First-principles data

PET-OMAD-S (machine-learned potential) run on SrTaNO2 in I4cm finished: polycrystalline shear modulus in the Voigt-Reuss-Hill approximation = 102.0 GPa, Hill Young's modulus E_H = 248.5 GPa, elastic constant C11 = 287.2 GPa, elastic constant C12 = 93.70 GPa, elastic constant C13 = 90.50 GPa, elastic constant C33 = 213.8 GPa
DFT (PBEsol) run on Pt7Te in Fm-3m finished: E_f = 0.05 eV atom⁻¹
hybrid DFT (HSE06) run on MgHgSn2P4 in I-4, -0.8% uniaxial strain along [001] finished: mean transverse normal strain = 0.289 %
LDA+U run on Cs2CoCl5F in I4mm finished: net spin moment = 0.33 μB per atom
GW (G0W0@PBE) run on wurtzite gallium phosphide, at 1.5 GPa finished: calculated bandgap energy = 2.08 eV [lab value: GaP (wurtzite, P63mc): band gap 2.13 eV (nanostructure, 4 K)]
hybrid DFT (HSE06) run on ScAlWO6 in P-31c finished: calculated minimum direct energy gap = 4.382 eV
r2SCAN+rVV10 run on Mo3SSe3Te2 in P3m1, on the lattice of Zr3SSe3Te2 finished: average nearest-neighbor distance = 2.617 angstrom, ⟨d⟩ from the Mo site to its 6 NNs = 2.659 angstrom
DFT (r2SCAN) run on Fe2Al in I4/mcm finished: net spin moment = 1.64 μB per atom
DFT (r2SCAN) run on La3GaO in Pm-3m finished: electronic density of states near the Fermi level (within about 0.4 eV) = 0.656 states/eV per atom
r2SCAN+D3(BJ) run on ZrTiSnS6 in P3m1 finished: E_f = -1.33 eV atom⁻¹
r2SCANh run on 2H-chromium disulfide, +3.6% shear strain between [11-20] and [0001] finished: calculated bandgap energy = 1.30 eV
r2SCAN+SOC run on AuCuF6 in R-3, +3% shear strain between [0001] and [11-20] finished: E_strain = 1.150 meV per atom, shearing stress (τ) = 0.882 GPa
DFT (PBEsol) run on LaAg2GeSi in I4mm finished: E_f = -0.53 eV atom⁻¹
DFT (PBEsol) run on TiTaNi2Al4 in Pmm2 finished: E_f = -0.31 eV atom⁻¹
LDA+SOC run on Hf4RhCu in P4/mmm finished: electronic density of states near the Fermi level (within about 0.2 eV) = 0.594 states/eV per atom
DFT (r2SCAN) run on W2MoSi in P42/mmc finished: mass density = 13.84 g cm⁻³, average nearest-neighbor distance = 2.521 angstrom, a-axis length = 4.926 angstrom, unit-cell parameter c = 4.863 angstrom, ⟨d⟩ from the W site to its 14 NNs = 2.849 angstrom